Li2SrTa2O7 (Cmcm): theory against experiment

Static dielectric constant: calculated: r²SCAN 48.3 | lab: 24.2 (powder, microwave dielectric measurement)
Band gap: calculated: QSGW with the vertex 5.38 eV; r²SCAN 2.87 eV; HSE 3.85 eV | lab: 3.9 eV (optical gap, roughly, at an unstated temperature, by diffuse reflectance, on a powder)